Formula	Space group	Case	experimental value	Functional	Remark	Result
TaNbN	P31m	-	-	DFT (r2SCAN)	-	mean density of states in a window of roughly ±0.4 eV centred on E$_{F}$ 0.365 states/eV per atom
BLaNNi (1 0 0) surface	P4/nmm, tetragonal	d$_{slab}$ = 5.6 Å	-	DFT (r2SCAN)	-	work function φ 2.83 eV
ordered Ba$_{0.5}$Sr$_{0.5}$Cl$_{2}$	P4/mmm, tetragonal	-	-	DFT (PBE)	doubtful: it includes the strain energy of another functional's geometry	formation energy per atom -2.53 eV per atom
Fe2As	P4/nmm	(001) surface, 17.3 Å film	-	DFT (PBEsol)	-	work function φ 3.96 eV
zinc-blende Si$_{0.5}$Ge$_{0.5}$	-	-	-	GFN1-xTB (tight binding)	-	maximum phonon frequency at Γ (simulation cell) 332.8 cm-1; mixing energy relative to Ge and Si in the Fd-3m structure -52.28 meV per atom
AsSSe$_{2}$Tl$_{3}$	Cm, monoclinic	-	-	DFT (PBE)	-	calculated E$_{gap}$ 0.73 eV
4H-Ge	P63/mmc	neutral Ge interstitial, 32-atom cell	-	DFT (PBE)	-	largest displacement of a host atom 0.167 Å
PdPtSi$_{2}$ (0 1 0) surface	Pmn2$_{1}$, orthorhombic	d$_{slab}$ = 5.5 Å	-	DFT (PBEsol)	-	work function φ 5.08 eV
ordered Ga$_{0.2}$Al$_{0.8}$As	I-4, tetragonal	-	-	HSE06@PBE	-	calculated E$_{gap}$ 2.09 eV
CuHf$_{2}$LiSe$_{5}$	Cmcm, orthorhombic	freestanding sheet, number of layers: 2	-	MACE-MPA-0+D3(BJ) (machine-learned potential)	-	cleavage energy E$_{cl}$ 0.68 J m⁻²
ordered InTe$_{0.5}$Se$_{0.25}$S$_{0.25}$	Pm, monoclinic	freestanding sheet, number of layers: 2	-	HSE06@PBE	doubtful	electron affinity (EA) 4.05 eV
Ca$_{4}$OP$_{2}$	I4/mmm, tetragonal	-	a = 4.497 Å	DFT (PBEsol)	-	a-axis lattice constant 4.458 Å; lattice constant c 14.92 Å; mass density 2.669 g/cc; nearest-neighbor distance averaged over all atoms 2.507 Å; closest atom–atom distance 2.229 Å